monoclinic Ce4 N2 Se3 in C2/c, No. 15, temp. 300 K | r2SCAN | κ_lat: 2.3 W/mK | κ_lat without phonon-isotope scattering: 2.3 W/mK | lattice thermal conductivity at a grain size of 100 nm: 1.6 W/mK | lattice heat diffusivity: 1.4 mm²/s | isochoric heat capacity Cv: 1.58 MJ/(m³ K) | anharmonic phonon line width in % of frequency (heat-capacity-weighted average): 1.2
monoclinic La1 Mn1 O1 Te2 in C2/m, No. 12 | r2SCAN | vib. free energy (50 K): 28 meV/atom | vib. free energy (100 K): 23 meV/atom | vib. free energy (200 K): 0.0 meV/atom | vib. free energy (298 K): -34 meV/atom | vib. free energy (600 K): -180 meV/atom | vib. free energy (1000 K): -433 meV/atom
La2N2S in C2/c, at 600 K | r2SCAN | phonon frequency below which 50% of the heat is carried: 52 1/cm | phonon frequency below which 90% of the heat is carried: 236 1/cm
monoclinic Mn1 P1 S3 in C2/m, No. 12 | PBEsol+U (remark: without LO-TO splitting) | highest optical phonon frequency at Γ: 558 1/cm [experiment: highest zone-centre phonon = 580.2 cm⁻¹ (monoclinic layered, single crystal, 300 K, Raman)]